Computed values

When LaCoGe [P4/nmm, tetragonal] is calculated with r2SCAN, the volume is 21.2 Å³/atom. Experiment gives it a volume of 20.60 Å³/atom (diffraction).
When BiAlSiS4 [Ccce, orthorhombic] is calculated with r2SCAN, the volume is 27.1 Å³/atom.
When Ga2AlN3 [P3m1] is calculated with HSE06, the calculated direct gap E_g^dir is 3.05 eV. In the lab, Ga2AlN3 (alloy, P63mc) shows a band gap of 4.09 eV (film, photoluminescence peak).
When PoTe3O12 [R-3, rhombohedral] is calculated with r2SCAN, the volume is 12.0 Å³/atom.
We ran r²SCAN+rVV10 on HgTe3 [Im-3m] and found that its net magnetic moment μ is 0.00 μB per atom.
When K2AgAu [Pmma, orthorhombic] is calculated with r²SCAN+rVV10, the volumetric mass density is 4.88 g/cm3, the E_hull (compound itself excluded from the hull) is 77 meV atom⁻¹, the cohesion energy is 2.28 eV atom⁻¹ and the DOS at E_F is 0.19 per eV per atom.
When NaSbTeO6 [Pnn2, orthorhombic] is calculated with r²SCAN+rVV10, the net magnetic moment μ is 0.00 μB per atom.
When KNaS [Pnma] is calculated with Boltzmann equation in r²SCAN, the Wigner coherence term as a fraction of the total lattice thermal conductivity at 300 K (r2SCAN, Boltzmann transport) is 12.00 %, the anisotropy factor κ_lat(max)/κ_lat(min) at T = 300 K from the BTE with the r2SCAN meta-GGA is 1.27, the lowest principal lattice thermal conductivity at 300 K from the phonon Boltzmann equation with r2SCAN force constants is 1.86 W/(m·K), the mean fractional phonon linewidth at T = 300 K from r²SCAN Boltzmann transport calculations is 3.10 % and the mean phonon thermal conductivity at 300 K calculated with the r2SCAN functional is 2.04 W/(m·K).
When Cu3GeS4 [P-43m, cubic] is calculated with r²SCAN+rVV10, the volume is 20.1 Å³/atom. As measured, Cu3GeS4 (C2/c) has a volume of 28.57 Å³/atom (296 K, diffraction).
We ran r2SCAN on SrGe3Si4 [P-3m1, trigonal] and found that its volume is 22.6 Å³/atom.
When ordered Hf0.5Ti0.5O2 [P2_1, monoclinic] is calculated with r²SCAN, an upper bound, the ferroelectric double-well depth is -26.0 meV atom⁻¹ and the polarization switching barrier is 30.7 meV atom⁻¹.
We ran r2SCAN on Be4Pd2Se5S(116) surface [P-4m2, tetragonal] and found that its surface formation energy is 0.62 J/m^2.
When FeMoO3 [R32, rhombohedral] is calculated with r²SCAN+U, the calculated Kane energy E_P of the lowest direct interband transition is 0.05 eV, the calculated absorption onset offset E_onset − E_g is 0.07 eV, the birefringence at a wavelength of 589 nm is 0.159 and the refractive index n (λ = 589 nm) is 2.78.
When Ca2TiNbO6 [P21/c] (element: Nb) is calculated with r²SCAN, initial state alone, the site-averaged Nb 3d5/2 BE (initial-state approximation) is 205.62 eV and the range of initial-state Nb 3d5/2 binding energies across sites is 0.00 eV.
When ordered Mg0.5Cd0.5S [P-4m2, tetragonal] is calculated with r2SCAN, the net magnetic moment μ is 0.00 μB per atom.
We ran HSE06+D3 on MgGe2Si2Se2 [R-3m, rhombohedral] and found that its net magnetic moment μ is 0.00 μB per atom.